Within r²SCAN, IrHf (P4/mmm) is found to have a bulk modulus B of 224 GPa.
Within OFR2, SrTaO2 (C2/m) (on the lattice of CaTaO2) is found to have a mean density of states in a window of roughly ±0.2 eV centred on E_F of 0.369 states/eV per atom.
Within PBEsol, In2HgPt3 (P4/mmm) (+4.5% (001) biaxial strain, out-of-plane dimension fixed) is found to have a mean density of states in a window of roughly ±0.2 eV centred on E_F of 0.489 states/eV per atom, a total energy per atom referenced to zero strain of 61.64 meV per atom and a mean biaxial stress (tension positive) of 10.97 GPa.
Within rSCAN, Ag3AsO3 (R3c) is found to have a m_h* (harmonic average over directions) of 1.095 m_0.
SiCl3 (R-3) ((0001)-plane biaxial strain: -1.6%) was studied in rev-vdW-DF2 (remark: doubtful), where its m_h* (harmonic average over directions) equals 2.395 m_0.
Within PBEsol, layered LiCrO2 (R-3m) (+0.8% uniaxial strain along [0001]) (remark: not the ground state) is found to have a conduction-band effective mass of 1.16 m_0.
C8H8Fe2N8O4S2 (P-1) was studied in r2SCAN+D3(BJ) (remark: doubtful: a label or description may not fit the structure that was computed), where its shortest center-to-vertex distance in the S coordination polyhedron equals 1.353 Å and its longest center-to-vertex distance in the S coordination polyhedron equals 1.353 Å.
Within DD-RSH-CAM, CaSeF6 (C2/m) is found to have an onset of the high-absorption region (α ≥ 10/μm) of 8.711 eV, a reflectance at 589 nm of 3.582 %, a real part of the complex refractive index at 589 nm of 1.467, an optical constant k at λ = 589 nm of 0.000, a real part of the complex refractive index at 193 nm of 1.611 and an optical constant k at λ = 193 nm of 0.000.
AlScY2N4 (C2/m) was studied in PET-OMat-S+D3(BJ) (machine-learned potential), where its bulk modulus B equals 184 GPa.
Within PET-OMat-S (machine-learned potential), Al5Rh2Ni2Si3 (Fmm2) is found to have an E_f of -0.55 eV/atom.
USb2 (P4/nmm) was studied in r²SCAN, where its volume equals 28.0 Å³ per atom. As measured, it has a volume of 26.59 Å³/atom (diffraction).
C2Cl3N (Cmc21) (at a pressure of 3 GPa) was studied in HSE06+D3, where its volume equals 18.0 Å³ per atom.
Mo3WS4Se2Te2 (P3m1) was studied in PBEsol+DMFT, where its highest long-lived on-site d-electron moment in the paramagnetic (PM) phase equals 0.057 Bohr magnetons, its maximum equal-time d-shell moment equals 1.759 Bohr magnetons and its quasiparticle mass renormalisation equals 1.086.
Within HSE06, Al4Cu2Co (Cmmm) is found to have a mean density of states in a window of roughly ±0.2 eV centred on E_F of 0.195 states/eV per atom.
Within PBEsol, Nb6Ta (I4/mmm) is found to have a volume of 17.5 Å³ per atom.
Within r²SCAN, SiC (P-3m1) is found to have a minimum optical phonon frequency ω_min at the Γ point (imaginary modes negative) of 166.8 cm^-1.
Within OFR2, NiB4 (R-3m) ((0001)-plane biaxial strain: -0.8%) is found to have a volume of 7.2 Å³ per atom.
Within HSE06, AlTi4GeC2 (P-6m2) is found to have a C33 of 321.4 GPa, a C44 of 131.6 GPa, an isotropic Poisson ratio (VRH) of 0.178, a polycrystalline longitudinal elastic wave velocity v_l of 8.329 km/s, a transverse wave speed c_T in a polycrystalline solid of 5.211 km/s and an elastic Debye temperature θ_D of 719.3 K.
Within PET-OMAD-S (machine-learned potential), NiZn7 (Fm-3m) (-1.2% biaxial strain in the (111) plane) is found to have a volume of 12.9 Å³ per atom.
AuPdHf (I4mm) was studied in HSE06, where its mean density of states in a window of roughly ±0.2 eV centred on E_F equals 0.275 states/eV per atom, its average Fermi velocity equals 7.024 10⁵ m/s, its G_Hill equals 69.78 GPa, its modulus of elasticity (Hill average) equals 184.5 GPa, its C11 equals 222.8 GPa and its C12 equals 163.8 GPa.
HfBi2PbO6 (R3) was studied in r²SCAN, where its volume equals 15.7 Å³ per atom.
Within DD-RSH-CAM, CdCs2GeO4 (I-4) is found to have a computed direct band gap of 5.865 eV.
Within modified Tersoff (force field), Si-III (ε = +3.6% along [001], all other strain components zero) is found to have a total energy per atom referenced to zero strain of 5.498 meV per atom and a uniaxial normal stress (compression negative) of 2.617 GPa.
Within r²SCAN, AlCoMn2 (F-43m) ((110)-plane biaxial strain: +0.75%) is found to have a highest spin magnetic moment among all atomic sites of 3.627 Bohr magnetons, a total energy per atom referenced to zero strain of 1.283 meV per atom and a mean biaxial stress (tension positive) of 2.229 GPa.
CdNaF3 (Pm-3m) was studied in PBEsol+D3(BJ), where its volume equals 16.2 Å³ per atom.
Within TASK, Ge5Te6 (R-3m) ((0001)-plane biaxial strain: +1%) is found to have a mean density of states in a window of roughly ±0.4 eV centred on E_F of 0.414 states/eV per atom.
Within MACE-MPA-0+D3(BJ) (machine-learned potential), rock salt YN (Fm-3m) is found to have a volume of 14.5 Å³ per atom. In experiments on it, the volume is 14.65 Å³/atom (diffraction).
Ni2YB2 (Fddd) (uniaxial [001] strain of +2%) was studied in PET-MAD-S 1.6 (machine-learned potential) (remark: doubtful: it relaxed to a cell whose proportions differ from the given one's by over 8%), where its total energy per atom referenced to zero strain equals 0.841 meV per atom and its uniaxial normal stress (compression negative) equals 0.994 GPa.
Within PBEsol, InPt2U (I4/mmm) ((001)-plane biaxial strain: +2%) is found to have a volume of 19.4 Å³ per atom.
CoCaS2O8 (C2/m) (uniaxial [100] strain of +1%) was studied in HSE06, where its longest center-to-vertex distance in the O coordination polyhedron equals 1.482 Å and its average transverse strain equals -0.177 %.
MnZn2O3 (P-3m1) was studied in rigid-ion Morse (force field) (remark: without LO-TO splitting), where its highest optical phonon frequency at Γ equals 681 cm^-1.
Within vdW-DF3-opt2, SrN6 (P21/m) is found to have an E_f of -0.29 eV/atom. Measurements on SrN6 (Fddd) find a formation enthalpy of 1.7 kcal/mol.